Computed values

Task: estimate the MACE-MPA-0 (machine-learned potential) result for Sc2IrPt [P4/mmm].
Answer: E_form -1.13 eV per atom

Task: estimate the r²SCAN result for CsRbPtC2 [P3m1].
Answer: E_form -0.21 eV per atom

Q: What does MACE-MPA-0 (machine-learned potential) give for Ti4CrN5 [I4/mmm] (remark: not the ground state)?
A: The E_form is -1.51 eV per atom.

In the lab, CdSiAs2 (I-42d) shows a formation enthalpy of -74.5 kJ/mol.
Q: What does HSE give for chalcopyrite CdSiAs2 [I-42d]?
A: The E_form is -0.21 eV per atom.

Task: estimate the PET-MAD-S 1.6 (machine-learned potential) result for Nb5Ir4Rh [P4/mmm].
Answer: E_form -0.55 eV per atom

In the lab, CaTiO3 (Pnma) shows a formation enthalpy of -1661 kJ/mol (298 K, Kubaschewski's thermochemical tables).
Q: What does r²SCAN give for tetragonal CaTiO3?
A: The E_form is -3.43 eV per atom.

Q: What does r²SCAN+D3(BJ)-ATM give for Mg2Rh2Zn [P4/mbm]?
A: The E_form is -0.43 eV per atom.

Task: estimate the rev-vdW-DF2 result for Sc4InGa2N7 [I4mm] (remark: doubtful: it includes the strain energy of another functional's geometry).
Answer: E_form -1.18 eV per atom

Q: What does SCAN+rVV10 give for ordered BaTe0.75Se0.25S [Cm] (remark: doubtful: it includes the strain energy of another functional's geometry)?
A: The E_form is -1.56 eV per atom.

Q: What does GGA-PBEsol give for HfAg [P4/nmm]?
A: The E_form is -0.15 eV per atom.

Experiment gives SnO (P4/nmm) a formation enthalpy of -286 kJ/mol, or -1.482 eV/atom (298 K).
Task: estimate the SevenNet-0 (machine-learned potential) result for SnO [Pca21] (remark: doubtful: it includes the strain energy of another functional's geometry).
Answer: E_form -1.30 eV per atom

Task: estimate the SCAN result for Sc2In3AlN6 [P31m] (remark: doubtful: it includes the strain energy of another functional's geometry).
Answer: E_form -0.94 eV per atom

Task: estimate the HSE result for Ag5Cu4 [I4/mmm] (remark: doubtful: it includes the strain energy of another functional's geometry).
Answer: E_form 0.04 eV per atom

Q: What does GGA-PBEsol give for Ga2Sn2Bi [I4/mmm]?
A: The E_form is 0.06 eV per atom.

Task: estimate the SCAN+rVV10 result for Cr2AsPS8 [Cm].
Answer: E_form -0.59 eV per atom

Q: What does GGA-PBEsol give for ordered Sn0.5Si1.5GeC [Pm]?
A: The E_form is 0.46 eV per atom.

Experimentally, CaV2O6 (C2/m) has a formation enthalpy of -2330 kJ/mol (298 K).
Task: estimate the r²SCAN result for CaV2O6 [C2/c].
Answer: E_form -2.81 eV per atom

Task: estimate the GGA-PBEsol result for FeCoB2 [P21/c].
Answer: E_form -0.45 eV per atom

Q: What does r²SCAN give for CrRu5 [P-62m]?
A: The E_form is 0.07 eV per atom.

Q: What does HSE06+D3(BJ) give for ordered Sb2AsTe1.5Se0.5 [Cm] (remark: doubtful: it includes the strain energy of another functional's geometry)?
A: The E_form is -0.06 eV per atom.

Q: What does PET-OMat-S (machine-learned potential) give for ordered In0.5Ga0.5Se0.75S0.25 [Fmm2]?
A: The E_form is -0.51 eV per atom.

Task: estimate the HSE result for Al8N4AsP3 [Cm] (remark: doubtful: it includes the strain energy of another functional's geometry).
Answer: E_form -0.81 eV per atom

Task: estimate the GGA-PBEsol result for Cs2TlSb [P21/m].
Answer: E_form -0.34 eV per atom

Q: What does PET-OMAD-S (machine-learned potential) give for AgSbSe [Pnma]?
A: The E_form is -0.04 eV per atom.